crystal & symmetry & case & measured & method & remark & result \\
\hline
Nb$_3$Ga$_2$ & P4/mbm, tetragonal & neutral missing niobium atom (6-fold site), 30-atom supercell & - & rSCAN & - & density of states within about 0.4 eV of the Fermi level 0.499 states/eV per atom \\
3R-molybdenum(IV) sulfide & R3m, rhombohedral & two-dimensional structure, 4 ML & MoS2 (P63/mmc): electron affinity 4 eV & rev-vdW-DF2 & doubtful & electron affinity 4.4 eV \\
PtCdGa & F-43m, cubic & - & - & DFT (PBEsol) & - & density of states within about 0.4 eV of the Fermi level 0.411 states/eV per atom \\
Ti4CrFe2Ni & R3m & (11-20) surface, 4.2 Å film & - & r2SCAN+rVV10 & doubtful & density of states within about 0.2 eV of the Fermi level 1.288 states/eV per atom \\
alpha-quartz germanium oxide & P3$_1$21, trigonal & (0001)-oriented surface, film thickness 9.6 Å & - & DFT-LDA & doubtful: it includes the strain energy of another functional's geometry & surface energy 0.6 J/m2 \\
hcp elemental lead & - & - & volume 29.31 Å³/atom (diffraction) & DFT (PBEsol) & - & volume 30 Å³/atom \\
CdZn$_4$S$_5$ & R3m, rhombohedral & - & - & PET-OMAD-S+D3(BJ) (machine-learned potential) & - & bulk modulus 77 GPa \\
GaAlPSb & - & slab model of the (11-20) surface, ≈8-Å-thick layer, indices in the ordered crystal's lattice basis & - & PBE+D3(BJ) & - & computed smallest direct gap 1.191 eV \\
Sn$_2$GeSi & P3m1, trigonal & antimony substitutional on silicon (next to 4 Sn), substituted fraction x = 1/8 & - & DFT (PBEsol) & - & density of states within about 0.4 eV of the Fermi level 0.208 states/eV per atom \\
NbW$_3$S$_8$ & P-6m2, hexagonal & antimony substitutional on sulfur (site 3 of 4), substituted fraction x = 1/24 & - & DFT-LDA & doubtful & density of states within about 0.4 eV of the Fermi level 0.305 states/eV per atom \\
SnSiGe$_2$ & Pm, monoclinic & - & - & PET-MAD-S 1.6 (machine-learned potential) & - & volume 25 Å³/atom \\
CoFe & Cmmm, orthorhombic & (1 0 0)-oriented surface, film thickness 5.6 Å & - & PET-OMat-S (machine-learned potential) & - & surface energy 2.6 J/m2 \\
WC-type niobium(III) nitride & - & (11-20)-oriented surface, film thickness 10.3 Å & - & r2SCAN+SOC & doubtful: it includes the strain energy of another functional's geometry & surface energy 3.2 J/m2 \\
CdMnZnTe3 & Imm2 & (010) surface, 8.8 Å film & - & PW91+U & - & largest spin moment on one atom 4.555 μB \\
Hg$_5$S$_4$Se & I-4m2, tetragonal & - & - & DFT (PBEsol) & - & volume 26 Å³/atom \\
palladium & - & slab model of the (111) surface, approximately 11 Å thick, with Au on the outermost Pd sites & - & MS2 & - & work function 5.3 eV \\